DD-RSH-CAM gives monoclinic Sr2YAgS4 (P2/m) a calculated band gap of 2.49 eV.
LDA gives NiAg4Al5 (P4/mmm) (remark: doubtful: it includes the strain energy of another functional's geometry) a ΔHf of -0.18 eV/atom.
r2SCAN predicts that tetragonal CaCuAl (P4/nmm) has a crystallographic density Dx of 3.498 g/cm³, a mean nearest-neighbour distance of 2.714 Å, a unit cell dimension a of 4.179 Å, a cell parameter along the c axis of 7.102 Å and a mean Cu-site bond distance (CN = 4) of 2.504 Å.
HSE06 predicts that cubic BaAsO3 (Fm-3m) has a calculated direct gap Eg,dir of 2.802 eV.
SevenNet-0 (machine-learned potential) gives tetragonal KLi2SbS4 (I-42m) a lowest ω_opt(Γ) (< 0 if imaginary) of 73.63 cm-1.
PBEsol gives tetragonal AlLaCu (P4/nmm) a lowest ω_opt(Γ) (< 0 if imaginary) of 86.96 cm-1, a phonon-limited in-plane resistivity ρab at room temperature of 37.20 μΩ-cm, a phonon-limited resistivity along the c axis at room temperature of 75.04 μΩ-cm, a λe-ph of 0.698 and an electron MFP at room temperature of 3.332 nm.
PBEsol gives Li2PbGeS4 (I-42m) a ΔHf of -0.85 eV/atom.
HSE06 gives LiSb3O4F2 (Amm2) a calculated direct gap Eg,dir of 3.555 eV.
r2SCAN predicts that RhPt2 (P-3m1) has a Debye temperature from elastic constants of 300.8 K.
PET-OMat-S (machine-learned potential) predicts that orthorhombic NiSiGe (Pmn21) has a volume per atom of 14.7 Å³ per atom.
evGW@r2SCAN gives FeSi-type RuGe (uniaxial strain ∥ [111]: +2%, transverse dimensions constant) (remark: doubtful) a calculated band gap of 0.28 eV. As measured, unstrained RuGe (B20 cubic, P213) has a band gap of 0.15 eV (ceramic, electrical resistivity).
r2SCAN predicts that orthorhombic GeSi5 (Imm2) (P = 6 GPa) (remark: without LO-TO splitting) has a highest optical phonon frequency at Γ of 542 cm-1.
LAK gives cubic RhAuCu4 (F-43m) a ΔHf of 0.04 eV/atom.
WC predicts that trigonal V4CP2N (P-3m1) has a density of states N(E) averaged over approximately EF ± 0.2 eV of 0.591 states/eV per atom.
r2SCAN-L gives cubic TiMnCoSn (F-43m) (under biaxial strain of -1.5% in the (001) plane) a volume per atom of 13.5 Å³ per atom.
PBEsol predicts that Hf2Ta3NbC4 (C2) has a bulk modulus of 227 GPa.
HSE06 gives MgYZn2In (F222) a density of states N(E) averaged over approximately EF ± 0.4 eV of 0.395 states/eV per atom and a maximum phonon frequency at Γ (simulation cell) of 275.8 cm-1.
SevenNet-l3i5 (machine-learned potential) predicts that tetragonal Mg3ZnS4 (P4/mmm) has a ΔHf of -1.18 eV/atom.
PBEsol gives CsKS (R-3m) a lowest ω_opt(Γ) (< 0 if imaginary) of 47.92 cm-1.
PET-OMat-S (machine-learned potential) gives orthorhombic Pt3Au6ZnHg2 (Cmm2) (under biaxial strain of -2% in the (100) plane) a total energy per atom referenced to zero strain of 4.045 meV per atom and an avg. in-plane stress (+ = tension) of -1.923 GPa.
LDA gives triclinic AuTeH (P-1) a density of states N(E) averaged over approximately EF ± 0.2 eV of 0.116 states/eV per atom.
SevenNet-l3i5+D3(BJ) (machine-learned potential) predicts that orthorhombic In2Ga4PAs5 (Pmm2) (uniaxial [001] strain of -2.4%) has a lowest ω_opt(Γ) (< 0 if imaginary) of 48.51 cm-1.
r2SCAN0 gives alpha-molybdenum ditelluride (uniaxial [1-100] strain of -1.5%) a calculated direct gap Eg,dir of 2.236 eV. Experimentally, MoTe2 (P63/mmc) has a smallest direct gap of 1.06 eV (roughly, as the A exciton's energy, at an unstated temperature, by spectroscopic ellipsometry, on exfoliated multilayer flakes).
PET-OMat-S (machine-learned potential) predicts that rhombohedral In4AlN5 (R3m) (uniaxial [1-100] strain of -4.5%) (remark: without LO-TO splitting) has a highest optical phonon frequency at Γ of 727 cm-1.
r2SCAN gives Ca3PBr3 (Pm-3m) a unit cell dimension a of 5.865 Å, a crystallographic density Dx of 3.218 g/cm³ and a mean nearest-neighbour distance of 2.933 Å.
MACE-MPA-0 (machine-learned potential) predicts that orthorhombic LuTaN2O (Fmm2) has a volume per atom of 13.2 Å³ per atom.
r2SCAN gives orthorhombic Ti2CoP (Amm2) a density of states N(E) averaged over approximately EF ± 0.2 eV of 1.086 states/eV per atom, a mean magnitude of the group velocity on the Fermi surface of 2.060 10⁵ m/s, a polarization-averaged intraband plasma energy of 3.342 eV and a ρ0λ averaged over transport directions of 10.37 10⁻¹⁶ Ω m².
r2SCAN gives orthorhombic Cr2Mn (Cmcm) (under biaxial strain of -1.6% in the (010) plane) a calculated band gap of 0.00 eV.
r2SCAN+rVV10 gives rhombohedral SrNiMnZn (R3m) a magnetic moment of 1.05 μB/atom.
r2SCAN predicts that PbGeSi2O8 (Immm) (remark: without LO-TO splitting) has a highest optical phonon frequency at Γ of 882 cm-1.
MACE-MPA-0 (machine-learned potential) predicts that LaNiAl4Ge2 (R-3m) (-2% biaxial strain in the (0001) plane) has a total energy per atom referenced to zero strain of 6.452 meV per atom and an avg. in-plane stress (+ = tension) of -2.665 GPa.
WC predicts that monoclinic ZrTi3Si4 (Cm) (uniaxial [100] strain of +1%) has a density of states N(E) averaged over approximately EF ± 0.2 eV of 0.375 states/eV per atom, a total energy per atom referenced to zero strain of 0.761 meV per atom and a uniaxial tensile stress (negative in compression) of 1.588 GPa.